DFT results

* wurtzite ZnS, -1.5% biaxial strain in the (0001) plane: PET-OMat-S (machine-learned potential) volume 19.8 Å³ per atom; vs experimental value: unstrained ZnS (P63mc): volume 19.81 Å³/atom (diffraction)
* NbHfC₂ (P4/mmm): LDA volume 11.3 Å³ per atom